DFT results

When NiPt<sub>2</sub> (space group P-3m1) is calculated with DFT-PBEsol, the magnetization M is 0.47 Bohr magnetons per atom.
When the (010) surface of ZrP2 (space group Pnma) (5.2 Å film) is calculated with BLYP, the near-Fermi-level density of states (DOS, window half-width ≈ 0.2 eV) is 0.242 states/eV per atom.
When NiPdSi<sub>4</sub>(11-20) (space group R-3m) (7.9 Å thick film) is calculated with DFT-r2SCAN, the WF is 4.69 eV.
We ran DFT (LDA) on wurtzite CGe(10-10) (space group P6<sub>3</sub>mc) (8.4-Å-thick slab passivated with hydrogen) and found that its ionization potential is 4.51 eV.
We ran DFT (LDA) on the (11-20) surface of CoSi2 (space group P-3m1) (4.2 Å film) (remark: doubtful: it includes the strain energy of another functional's geometry) and found that its E<sub>surf</sub> is 1.73 J m-2.
When tetragonal HfO<sub>2</sub>(100) (5.3 Å thick film) is calculated with DFT-PBE (remark: doubtful: it includes the strain energy of another functional's geometry), the E<sub>surf</sub> is 1.81 J m-2.
When Sb<sub>2</sub>SeTe<sub>2</sub> (space group Pm) is calculated with DFT (LDA) (remark: doubtful: it includes the strain energy of another functional's geometry), the ΔH<sub>f</sub> is -0.15 eV atom⁻¹.
When Co<sub>2</sub>Si(100) (space group Pnma) (9.8 Å thick film) is calculated with DFT-PBE, the magnetization M is 0.44 Bohr magnetons per atom.
When Al incorporated on the Si sublattice (next to 5 Si and 5 W) in ordered WGe<sub>0.5</sub>Si<sub>1.5</sub> (space group Aem2) (doped with 5.56% aluminum) is calculated with DFT (LDA), the near-Fermi-level density of states (DOS, window half-width ≈ 0.4 eV) is 0.175 states/eV per atom.
We ran DFT-r2SCAN on a sheet of GeCrTe3 and found that its electron affinity (EA) is 4.47 eV.
We ran DFT-PBE on ordered Cd<sub>0.5</sub>Zn<sub>0.5</sub>Te (space group P3m1) and found that its lattice constant a is 4.510 Å and its cell length c is 7.455 Å.
We ran DFT-PBEsol on a neutral O vacancy (next to 1 Mg and 3 Zn) in ordered Mg<sub>0.25</sub>Zn<sub>0.75</sub>O (space group Pmm2) (referenced to the elemental phases, 32 atoms per supercell, biaxial ε<sub>∥</sub> = -1% in (001)) and found that its defect formation enthalpy ΔH<sub>f</sub> is 4.23 eV.
When SbSeI (space group Pnma) is calculated with DFT (LDA) (remark: doubtful), the orientationally averaged effective hole mass (harmonic average) is 0.581 m0.
We ran DFT-r2SCAN on a neutral N vacancy (next to 4 In and 2 Sc) in ordered Sc<sub>0.5</sub>In<sub>0.5</sub>N (space group P-1) (supercell of 24 atoms) and found that its mean outward NN displacement Δr around the defect is -0.003 Å and its largest displacement of a host atom is 0.152 Å.
When ordered SnS<sub>1.5</sub>Se<sub>0.5</sub>(110) (space group Imm2) (10.5 Å thick film) is calculated with PBE+D3(BJ) (remark: doubtful: it includes the strain energy of another functional's geometry), the E<sub>surf</sub> is 0.49 J m-2.
When a thin film exposing the (001) face of Br<sub>2</sub>Ca (around 11 angstroms thick, outermost calcium swapped out for lead) is calculated with DFT-PBE, the electron affinity (EA) is 3.07 eV.
We ran DFT-PBE on a neutral Al vacancy (site 3 of 3) in Al<sub>5</sub>Ga (space group C2/m) (supercell of 36 atoms) and found that its near-Fermi-level density of states (DOS, window half-width ≈ 0.4 eV) is 0.397 states/eV per atom.
When AlGa2PAs2 (space group P1) is calculated with DFT-PBE, the ΔH<sub>f</sub> is -0.41 eV atom⁻¹.
We ran RPBE on Ru(10-10) (9.4 Å thick film) and found that its near-Fermi-level density of states (DOS, window half-width ≈ 0.2 eV) is 1.396 states/eV per atom.
When a (001)-oriented surface of cassiterite (O<sub>2</sub>Sn) (9.7 Å thick film) is calculated with PBE+D3(BJ), the calculated electronic band gap is 0.28 eV. In experiments on O2Sn (P42/mnm), the band gap is 3.6 eV (n-type).
We ran DFT (LDA) on the (11-20) surface of InGaAsSb (space group R3m) (4.4 Å film) (remark: doubtful: it includes the strain energy of another functional's geometry) and found that its E<sub>surf</sub> is 0.55 J m-2.
When AlN(110) (space group F-43m) (4.7 Å thick film) is calculated with DFT (LDA), the calculated electronic band gap is 1.73 eV. Experimentally, bulk AlN (zincblende, F-43m) has a band gap of 5.34 eV.
When Pt is calculated with DFT (LDA), the near-Fermi-level density of states (DOS, window half-width ≈ 0.4 eV) is 1.542 states/eV per atom.
When AgCs<sub>2</sub>CuO<sub>2</sub>(010) (space group C2/m) (5.9 Å thick film) is calculated with revPBE, the electron affinity (EA) is 0.32 eV.
When As<sub>2</sub>Ga<sub>2</sub>InSb(11-20) (space group P3m1) (6.4 Å thick film) is calculated with DFT-r2SCAN, the ionization potential is 5.10 eV.
When zincblende SZn(110) (9.5 Å thick film) is calculated with HSE06+D3(BJ), the electron affinity (EA) is 3.07 eV. As measured, the (110) surface of SZn (F-43m) has an electron affinity of 3.8 eV ((110) face, photoemission ionisation energy minus band gap).
When Cd<sub>3</sub>HgTe<sub>5</sub>Zn(010) (space group Cm) (4.5 Å thick film) is calculated with PET-OMAD-S+D3(BJ) (machine-learned potential), the E<sub>surf</sub> is 0.42 J m-2.
We ran RPBE on C<sub>2</sub>SiTi(11-20) (space group P6<sub>3</sub>mc) (6.4 Å thick film) and found that its ionization potential is 3.74 eV.
We ran revPBE on a (001) film of PdAu2 (about 12 Å thick) and found that its WF is 4.98 eV.
We ran DFT-PBEsol on a sheet of C2AsPTe and found that its WF is 4.76 eV.
We ran PET-OMat-S (machine-learned potential) on Li4Fe4P2SbAs (space group I4mm) and found that its volume per atom is 14.7 Å^3/atom.
When a neutral C vacancy (site 2 of 2) in C<sub>3</sub>Hf<sub>2</sub>Ta (space group Immm) (30-atom host supercell, chemical potentials taken from the elemental phases) is calculated with DFT-PBEsol, the defect formation enthalpy ΔH<sub>f</sub> is 1.16 eV.